Within MACE-MPA-0+D3(BJ) (machine-learned potential), AlGa$_6$InN$_8$ (P-42m, tetragonal) (-2.4% biaxial strain parallel to (001)) is found to have a strain energy of 9.185 meV atom⁻¹ and an average in-plane normal stress (+ tensile, − compressive) of -5.329 GPa.

Within PBEsol, AlNiCu$_2$ (Fm-3m, cubic) (under 6 GPa) is found to have a volume per atom of 11.3 Å^3/atom.

NiO (nickel monoxide) (R-3m, rhombohedral) (+2% biaxial strain parallel to (0001)) was studied in PBEsol, where its unit cell dimension a equals 2.984 angstrom, its unit-cell parameter c equals 6.909 angstrom, its density ρ equals 6.984 g cm⁻³, its average nearest-neighbour interatomic distance equals 2.072 angstrom, its shortest Ni–neighbor distance in the first coordination shell equals 2.072 angstrom and its d$_{max}$ from Ni to its first coordination shell equals 2.072 angstrom. When unstrained NiO (NaCl type, rhombohedrally distorted, R-3m) is measured, a = 4.18 Å. When unstrained NiO (trigonal, R-3m) is measured, the density is 6.79 g/cm³ (296 K, X-ray density).

Within r2SCAN, Heusler Co$_2$MnSb is found to have a Fermi velocity averaged over the Fermi surface of 8.383 10⁵ m/s and a maximum site-projected spin moment of 3.616 μ_B.

BaLiCl$_3$ (Pm-3m, cubic) was studied in LDA, where its theoretical minimum direct band gap equals 4.105 eV.

Zr3HfO8 (Pmm2) (+3% uniaxial strain along [001], other dimensions held) was studied in r2SCAN, where its theoretical band gap E$_g$ equals 4.76 eV.

Pb4SnS5 (I4/mmm) was studied in LAK (remark: doubtful: it includes the strain energy of another functional's geometry), where its formation energy per atom equals -0.63 eV per atom.

BeGeCTe (I212121) (-2.4% uniaxial strain along [100]) was studied in r2SCAN, where its unit cell dimension a equals 4.837 angstrom, its b equals 5.068 angstrom, its unit-cell parameter c equals 10.92 angstrom, its density ρ equals 5.490 g cm⁻³, its average nearest-neighbour interatomic distance equals 2.085 angstrom and its shortest Te–neighbor distance in the first coordination shell equals 2.544 angstrom.

CsCdBr$_3$ (cesium cadmium tribromide) (P6$_3$/mmc, hexagonal) (uniaxial [11-20] strain of -1%) was studied in PBE, where its theoretical band gap E$_g$ equals 2.88 eV. Experiment gives unstrained CsCdBr3 (P63/mmc) an optical gap of 4.1 eV (experimental value quoted from earlier work).

Within MACE-MPA-0 (machine-learned potential), ZnCdMgS$_3$ (P3m1, trigonal) is found to have a G$_{Hill}$ of 20.17 GPa, an aggregate Young's modulus Y (VRH) of 54.08 GPa, a stiffness matrix element C11 of 89.82 GPa, a stiffness matrix element C12 of 41.64 GPa, a stiffness matrix element C13 of 36.28 GPa and a stiffness matrix element C33 of 102.4 GPa.

A freestanding sheet of NbTe$_2$ (niobium(IV) telluride) was studied in LDA, where its DOS near E$_F$ (about ±0.2 eV) equals 0.717 states/eV per atom.

GaIn$_2$NAs$_2$ (Imm2, orthorhombic) was studied in TPSS, where its DOS near E$_F$ (about ±0.2 eV) equals 0.106 states/eV per atom.

Within r2SCAN, Hf3Ti3N4 (R32) (at 8 GPa) is found to have a change in cell volume of -3.191 %.

Within MACE-MPA-0 (machine-learned potential), Ba2HfZrO6 (P4/mmm) is found to have a volume per atom of 15.1 Å^3/atom.

In$_4$TeSe$_2$S (R3m, rhombohedral) (ε$_{biax}$ = -2.25% in the (0001) plane, all other strains zero) was studied in PBE+D3(BJ), where its theoretical minimum direct band gap equals 0.337 eV.

brookite titanium(IV) oxide (uniaxial [010] strain of -1.5%) was studied in Buckingham (force field), where its volume per atom equals 10.5 Å^3/atom. When unstrained TiO2 (Pbca) is measured, the volume is 10.72 Å³/atom (diffraction).

Within PBE, WHfO$_5$ (Pm, monoclinic) is found to have a volume per atom of 14.0 Å^3/atom.

Within PBE, Cu$_2$OSe (P-4m2, tetragonal) is found to have a frequency of the lowest Γ-point optical mode (negative values denote imaginary frequencies) of 124.6 cm⁻¹.

Within optB88-vdW, δ-hafnium(III) nitride (remark: without LO-TO splitting) is found to have a highest optical phonon frequency at Γ of 491 cm⁻¹.

Ga$_3$P$_2$Sb (P3m1, trigonal) (in the In$_3$P$_2$Sb lattice) was studied in HSE06, where its theoretical band gap E$_g$ equals 0.00 eV. When Ga3P2Sb (alloy, F-43m) is measured, the band gap is 1.65 eV (film).

Within rigid-ion Morse (force field), Zn$_4$GeSiO$_8$ (I-4, tetragonal) (remark: without LO-TO splitting) is found to have a highest optical phonon frequency at Γ of 897 cm⁻¹.

LaCuOS (lanthanum copper oxysulfide) (P4/nmm, tetragonal) (-1% biaxial strain parallel to (001)) was studied in PBEsol, where its frequency of the lowest Γ-point optical mode (negative values denote imaginary frequencies) equals 69.89 cm⁻¹, its relative permittivity ε$_r$ (electronic contribution, averaged over directions) equals 7.681 and its static refractive index n(0) averaged over directions equals 2.772.

Within PBE, Si2CGe (R3m) (+0.75% uniaxial strain along [11-20]) is found to have a mean transverse normal strain of -0.121 %.

SnInAg$_6$ (P4/mmm, tetragonal) (+1% biaxial strain parallel to (001)) was studied in PET-OMat-S (machine-learned potential), where its strain energy equals 0.253 meV atom⁻¹ and its average in-plane normal stress (+ tensile, − compressive) equals 0.173 GPa.